Simulation summary

At the PBEsol+DMFT level, VFeCoGa in P4$_2$22 shows a largest screened d-shell local moment in the paramagnetic phase of 0.520 μ_B, a largest instantaneous d-shell moment m$_{inst}$ of 1.806 μ_B and a QP mass enhancement of 1.806.

According to DFT-HSE06, Ag3BiO4 in Aem2 (remark: doubtful: it includes the strain energy of another functional's geometry) has a formation enthalpy of -0.20 eV atom⁻¹.

At the PBEsol+SOC level, ZnPo in Fm$\bar{3}$m shows a V/N of 25.5 Å³ per atom. In experiments on ZnPo (F-43m), the volume is 31.39 Å³/atom (diffraction).

According to PET-OMat-S (machine-learned potential), Au3Mg4 in I4/mmm (remark: without LO-TO splitting) has a maximum zone-center phonon frequency (no LO-TO splitting) of 302 cm-1.

At the DFT-HSE06 level, molybdenite (MoS$_2$) in P6$_3$/mmc (under 2 GPa pressure) shows a theoretical lowest direct bandgap of 2.154 eV.

According to DFT-r2SCAN, CaRhO$_6$Br in P312 ((0001)-plane biaxial strain: +1.2%) has a total energy per atom referenced to zero strain of 3.326 meV per atom and a mean biaxial stress (tension positive) of 3.717 GPa.

According to PET-MAD-S 1.6 (machine-learned potential), Hf$_4$InSn in Cmmm has a V/N of 21.7 Å³ per atom.

At the DFT-PBEsol level, NaBe$_2$Zn$_2$P$_3$ in R3m (R3m ordered phase, 50% dissimilar pairs) shows a median of the optical transition energies of 4.191 eV and a relative energy vs. the R$\bar{3}$m ordering with 67% heteroatomic pairs of -14.28 meV per atom.

At the r2SCAN0 level, Hf2CN4 in P-3m1 (+1% biaxial strain in the (0001) plane) shows a theoretical lowest direct bandgap of 4.712 eV.

According to DFT-r2SCAN, SrIr$_2$O$_6$ in P$\bar{3}$1m (+1.5% [0001] uniaxial strain) has an average lateral strain of -0.262 %.

According to PET-MAD-S 1.6+D3(BJ) (machine-learned potential), W$_2$TiS$_5$Te in Cm has a formation enthalpy of -1.01 eV atom⁻¹.

At the DFT (LDA) level, NiCo$_6$In in P4/mmm shows a formation enthalpy of 0.12 eV atom⁻¹.

According to DFT-r2SCAN, Ta$_4$RuFe$_3$ in P4/mmm has a lattice constant a of 4.370 Å, a unit-cell edge length c of 6.193 Å, a mass per unit volume of 13.93 g/cm³ and an average nearest-neighbor distance of 2.670 Å.

According to DFT-PBEsol, Y$_3$AlO$_6$ in R3 (under 9 GPa pressure) has a ΔV/V$_0$ of -5.540 %.

At the DFT-r2SCAN level, ZnIn3AsTe4 in P1 (P1 order with 44% unlike pairs) shows a hole eff. mass (directional harmonic avg.) of 0.214 m₀ and a relative energy vs. the P1 ordering with 50% heteroatomic pairs of 4.156 meV per atom.

According to HSE06+D3(BJ), Pd$_3$TeSe$_5$ in R3 has a D(E) averaged from about 0.2 eV below to about 0.2 eV above E$_F$ of 0.293 states/eV per atom.